Simulation summary

[MACE-MPA-0 (machine-learned potential)] tetragonal CdSnP₂ (P-4m2), at 2 GPa: lowest Γ-point phonon frequency excluding acoustic modes (imaginary reported as negative) = 53.86 1/cm
[PBEsol] Ga3AlP3As (Cm), +3% biaxial strain in the (010) plane: longest Al–X distance (X = first-shell neighbor) = 2.502 angstrom, εzz (z normal to the (010) plane) = -1.472 %
[PBE] SrPbTi2O6 (I-42m) (remark: doubtful): electron band mass = 0.66 m_e
[LAK] monoclinic ordered PtGe₀.₅Si₀.₅ (Pm) (remark: doubtful: it includes the strain energy of another functional's geometry): ΔHf = -0.50 eV/atom
[PBEsol] monoclinic WMo₄As₄P (Cm), +0.8% biaxial strain parallel to (001): lattice parameter a = 14.50 angstrom, b-axis lattice constant = 3.318 angstrom, length of lattice vector c = 6.565 angstrom, calculated density = 9.509 g/cm3, mean nearest-neighbor separation = 2.492 angstrom, min. P–1NN distance = 2.447 angstrom
[HSE06@PBE] trigonal ZrS₂ (P-3m1): calculated Eg = 1.62 eV [experiment: band gap 1.78 eV (single crystal, optical absorption)]
[LDA] tetragonal CoNi₃ (I4/mmm), uniaxially strained by +3% along [001]: net magnetic moment μ = 0.85 Bohr magnetons per atom [experiment: unstrained CoNi3 (Fm-3m): saturation moment per atom 0.9 μB (extrapolated to 0 K and infinite field, magnetic induction)]
[r²SCAN] cubic Sc₃TiN₄ (Pm-3m), uniaxially strained by +2% along [111]: strain energy = 5.905 meV/atom, axial stress under uniaxial loading (tensile positive) = 8.777 GPa
[r²SCAN] fcc Ca (Fm-3m), [001] axis strained by -3%, remaining dimensions unchanged: density of states N(E) averaged over approximately EF ± 0.2 eV = 1.187 states/eV per atom, strain energy = 2.691 meV/atom, axial stress under uniaxial loading (tensile positive) = -0.671 GPa
[LAK] tetragonal Al₂InN₃ (I4/mmm): calculated direct gap Eg,dir = 3.796 eV
[rev-vdW-DF2] trigonal Nb₃ReS₄Se₄ (P3m1), +1% biaxial strain parallel to (0001): density of states N(E) averaged over approximately EF ± 0.4 eV = 0.663 states/eV per atom
[PBEsol] AcN (P63mc): lowest Γ-point phonon frequency excluding acoustic modes (imaginary reported as negative) = 61.32 1/cm
[PBE+U] GdAu3In3 (Pmmn): maximum local spin moment = 6.950 μB
[PBEsol] rhombohedral Hf₂Ta₃C₅ (R-3m), uniaxially strained by -0.5% along [1-100]: mean atomic volume = 11.4 Å³/atom
[PBE] hexagonal Zr₂Fe₃Ge (P6₃/mmc), uniaxially strained by +3% along [0001]: mean atomic volume = 15.1 Å³/atom
[PBE0] tetragonal Sr₂HfSnO₆ (I4/m): calculated direct gap Eg,dir = 6.619 eV